DFT results

Crystal & Space group & Case & Theory & Result & experimental value \\
\hline
MnRh2O4 & Fd-3m & - & SevenNet-l3i5 (machine-learned potential) & volume 12 Å³ per atom & - \\
MgZn3Te4 & I-42m & -0.8% uniaxial strain along [110] & HSE06@PBE & calculated band gap 2.3 eV & unstrained MgZn3Te4 (alloy, F-43m): band gap 2.4 eV (UV-vis-NIR transmittance) \\